Calculated properties

Task: estimate the PBEsol result for CoCdO2 [#26] (remark: doubtful).
Answer: average DOS within approximately ±0.2 eV of the Fermi level 0.415 states/eV per atom

Task: estimate the PBEsol result for Sn2CGe [Pmm2].
Answer: average DOS within approximately ±0.2 eV of the Fermi level 0.317 states/eV per atom and mean Fermi speed 7.417 10⁵ m/s

Task: estimate the PBEsol result for Pd3Ru3GeSi2 [P-6].
Answer: average DOS within approximately ±0.2 eV of the Fermi level 0.947 states/eV per atom, spin polarisation of the electronic states near the Fermi level -0.75 % and highest spin moment of any atom 0.076 μB

Task: estimate the LDA result for SnCuO2 [#99] (remark: doubtful).
Answer: average DOS within approximately ±0.2 eV of the Fermi level 0.386 states/eV per atom

Task: estimate the vdW-DF-cx result for Sn8AuSb [#21] ((010) biaxial strain, ε = +1.5%).
Answer: average DOS within approximately ±0.2 eV of the Fermi level 0.473 states/eV per atom

Task: estimate the PBE result for PbGe [#156].
Answer: average DOS within approximately ±0.2 eV of the Fermi level 0.392 states/eV per atom

Task: estimate the PW91 result for a two-dimensional structure of CuC2N2S2.
Answer: average DOS within approximately ±0.2 eV of the Fermi level 0.230 states/eV per atom

Q: What does LDA give for Al2NiTa [#119] (uniaxial [110] strain of +2%)?
A: The average DOS within approximately ±0.2 eV of the Fermi level is 0.750 states/eV per atom, the mean Fermi speed is 3.145 10⁵ m/s and the energy relative to the unstrained structure is 4.118 meV/atom.

Task: estimate the PBE result for CuAuHf4 [#12] (-3% biaxial strain in (001), no Poisson relaxation).
Answer: average DOS within approximately ±0.2 eV of the Fermi level 0.476 states/eV per atom, energy relative to the unstrained structure 34.45 meV/atom and mean in-plane normal stress in the tension-positive convention -9.840 GPa

Q: What does PBE give for TaSiC2 [P63mc] (+3% uniaxial strain along [1-100])?
A: The average DOS within approximately ±0.2 eV of the Fermi level is 0.359 states/eV per atom, the energy relative to the unstrained structure is 10.91 meV/atom and the uniaxial tensile stress (negative in compression) is 9.380 GPa.

Q: What does LDA give for RuMoSi [#216]?
A: The average DOS within approximately ±0.2 eV of the Fermi level is 0.175 states/eV per atom and the mean Fermi speed is 3.755 10⁵ m/s.

Q: What does PBEsol give for PdFe4 [#139] (with the lattice vectors of Fe4Ni)?
A: The average DOS within approximately ±0.2 eV of the Fermi level is 0.929 states/eV per atom, the spin polarisation of the electronic states near the Fermi level is -4.83 % and the highest spin moment of any atom is 2.528 μB.

Q: What does r²SCAN give for NbTaN2 [#12] (uniaxial [100] strain of -2.4%)?
A: The average DOS within approximately ±0.2 eV of the Fermi level is 0.305 states/eV per atom and the uniaxial tensile stress (negative in compression) is -7.519 GPa.

Task: estimate the LDA result for B1 hafnium nitride.
Answer: average DOS within approximately ±0.2 eV of the Fermi level 0.295 states/eV per atom, mean Fermi speed 11.16 10⁵ m/s, VRH shear modulus G 177.5 GPa, modulus of elasticity (Hill average) 447.0 GPa, elastic stiffness constant C11 692.9 GPa and elastic stiffness constant C12 117.8 GPa
As measured, it has a shear modulus of 141 GPa (isotropic average), a Young's modulus of 420 GPa (ceramic, 298 K, stoichiometric, porosity unknown), a C11 of 679 GPa (295 K, neutron scattering) and a C12 of 119 GPa (295 K, neutron scattering).

Q: What does PBE give for HfTa2ZrN4 [#65] (at 3 GPa)?
A: The average DOS within approximately ±0.2 eV of the Fermi level is 0.384 states/eV per atom.

Q: What does revTPSS give for L12 trinickel silicide (remark: doubtful)?
A: The average DOS within approximately ±0.2 eV of the Fermi level is 0.462 states/eV per atom.

Task: estimate the WC result for BiCuLi2 [#225] (at 12 GPa).
Answer: average DOS within approximately ±0.2 eV of the Fermi level 0.289 states/eV per atom and mean Fermi speed 8.148 10⁵ m/s

Q: What does WC give for MoNbTiSi6 [#3]?
A: The average DOS within approximately ±0.2 eV of the Fermi level is 0.339 states/eV per atom.

Task: estimate the rSCAN result for AlMn3C [#221].
Answer: average DOS within approximately ±0.2 eV of the Fermi level 0.796 states/eV per atom, spin polarisation of the electronic states near the Fermi level 6.99 % and highest spin moment of any atom 2.688 μB
Measurements on it find an ordered moment of 1.25 μB (perovskite type, for Mn).

Task: estimate the PBEsol result for GaMg2K [#216].
Answer: average DOS within approximately ±0.2 eV of the Fermi level 0.557 states/eV per atom, mean Fermi speed 6.024 10⁵ m/s, VRH shear modulus G 8.18 GPa, modulus of elasticity (Hill average) 22.05 GPa, elastic stiffness constant C11 31.71 GPa and elastic stiffness constant C12 20.39 GPa

Task: estimate the PBE result for Pt2Ru [#164].
Answer: average DOS within approximately ±0.2 eV of the Fermi level 1.343 states/eV per atom and mean Fermi speed 4.020 10⁵ m/s

Task: estimate the WC result for molybdenum [#229].
Answer: average DOS within approximately ±0.2 eV of the Fermi level 0.623 states/eV per atom and mean Fermi speed 8.039 10⁵ m/s

Q: What does revTPSS give for Co5Ru3 [#25] ((010) biaxial strain, ε = +3%)?
A: The average DOS within approximately ±0.2 eV of the Fermi level is 1.562 states/eV per atom.

Q: What does PBEsol give for NiAg2GeO4 [#25] ((001) biaxial strain, ε = -1%)?
A: The average DOS within approximately ±0.2 eV of the Fermi level is 0.302 states/eV per atom, the spin polarisation of the electronic states near the Fermi level is 23.45 %, the highest spin moment of any atom is 0.483 μB, the energy relative to the unstrained structure is 1.984 meV/atom and the mean in-plane normal stress in the tension-positive convention is -2.660 GPa.

Q: What does PBE give for NiPt3Ge2Si2 [#6]?
A: The average DOS within approximately ±0.2 eV of the Fermi level is 0.296 states/eV per atom.

Task: estimate the vdW-DF2 result for rock-salt lanthanum antimonide ((001) biaxial strain, ε = -1%) (remark: doubtful).
Answer: average DOS within approximately ±0.2 eV of the Fermi level 0.101 states/eV per atom

Task: estimate the LDA result for Ta5As4 [#87] (with the lattice vectors of Mo5As4).
Answer: average DOS within approximately ±0.2 eV of the Fermi level 0.302 states/eV per atom

Q: What does LAK give for SnSeTe [#186] (with the lattice vectors of MoSeTe) (remark: doubtful)?
A: The average DOS within approximately ±0.2 eV of the Fermi level is 0.527 states/eV per atom.

Q: What does LAK give for NiPd2CoGe4 [#6] (uniaxial strain ∥ [001]: +1.5%, transverse dimensions constant)?
A: The average DOS within approximately ±0.2 eV of the Fermi level is 0.282 states/eV per atom.

Task: estimate the r2SCAN+D3(BJ)+SOC result for AlSb [Cmcm].
Answer: average DOS within approximately ±0.2 eV of the Fermi level 0.379 states/eV per atom

Task: estimate the SCAN result for In2BN2As [#44].
Answer: average DOS within approximately ±0.2 eV of the Fermi level 0.015 states/eV per atom

Q: What does LDA give for CuCl2 [Pnnm]?
A: The average DOS within approximately ±0.2 eV of the Fermi level is 0.896 states/eV per atom, the spin polarisation of the electronic states near the Fermi level is -1.58 % and the highest spin moment of any atom is 0.237 μB.
Experiment gives CuCl2 (monoclinic layered, C2/m) an ordered moment of 0.5 μB (for Cu, 2 K, neutron powder diffraction).